Simulation summary

rock-salt LaSb (space group Fm-3m), +0.5% biaxial strain in the (001) plane by r2SCAN meta-GGA -> volume per atom 35.6 Å^3/atom; vs observed: unstrained LaSb (Fm-3m): volume = 34.17 Å³/atom (diffraction)
Ni4GeSi3 (space group Pm), +0.5% uniaxial strain along [100] by GFN1-xTB (tight binding) (remark: doubtful: it relaxed to a cell whose proportions differ from the given one's by over 8%) -> volume per atom 13.8 Å^3/atom